Calculated properties

According to PET-OMat-S (machine-learned potential), Zn2NiH4 (Cmmm) has a volume of 8 A^3/atom.

According to SevenNet-0 (machine-learned potential), hexagonal Al1 C2 Ga1 Mn4 (P-6m2, No. 187) has a volume of 11 A^3/atom.

At the DFT (PBEsol) level, trigonal lutetium scandate (LuScO3) (P3m1, No. 156) shows a volume of 12 A^3/atom.

According to PET-OMat-S (machine-learned potential), cubic Gd1 Ir4 Sc1 (F-43m, No. 216) has a volume of 18 A^3/atom.

According to DFT (PBEsol), trigonal Cu4 Ga3 In1 O8 (P-3m1, No. 164) (ε_biax = +2% in the (10-10) plane) has a volume of 12 A^3/atom.

According to DFT (PBEsol), orthorhombic Cu1 Ni2 Sn1 (Ama2, No. 40) (ε_biax = -0.5% in the (001) plane) has a volume of 13 A^3/atom. Measurements on unstrained Cu1 Ni2 Sn1 (Fm-3m) find a volume of 13.05 Å³/atom (diffraction).

According to DFT (PBE), MoGe (P213) has a volume of 16 A^3/atom.

At the LAK level, trigonal Al2 As1 In1 P2 (P3m1, No. 156) shows a volume of 24 A^3/atom.

According to r2SCAN meta-GGA, orthorhombic Ir1 O8 Ru2 Ta1 (Imm2, No. 44) (under 10 GPa pressure) has a volume of 11 A^3/atom.

At the MACE-MPA-0 (machine-learned potential) level, MnTe (P63/mmc) (-2% uniaxial strain along [11-20]) (remark: not the ground state) shows a volume of 24 A^3/atom. In the lab, unstrained MnTe (Fm-3m) shows a volume of 26.73 Å³/atom (diffraction).

At the SCAN level, NbN (Fm-3m) shows a volume of 11 A^3/atom. Experiment gives it a volume of 10.57 Å³/atom (diffraction).

At the r2SCAN meta-GGA level, orthorhombic Al3 O4 (Imma, No. 74) shows a volume of 10 A^3/atom.

According to SevenNet-l3i5 (machine-learned potential), monoclinic Hf1 Mo2 O8 Ti1 (P2/m, No. 10) (under uniaxial strain of +0.5% in the [001] direction) has a volume of 12 A^3/atom.

According to PET-MAD-S 1.6 (machine-learned potential), tetragonal Ge1 Si2 Sn1 (P-4m2, No. 115) (ε_biax = -2% in the (001) plane) has a volume of 24 A^3/atom.

At the AM05 level, cubic Ba2BiTaO6 (Fm-3m, No. 225) (under uniaxial strain of +2% in the [111] direction) shows a volume of 16 A^3/atom.

At the revPBE+D3(BJ) level, orthorhombic Hg1 N2 Si1 (Pna21, No. 33) (under 2.5 GPa pressure) shows a volume of 12 A^3/atom.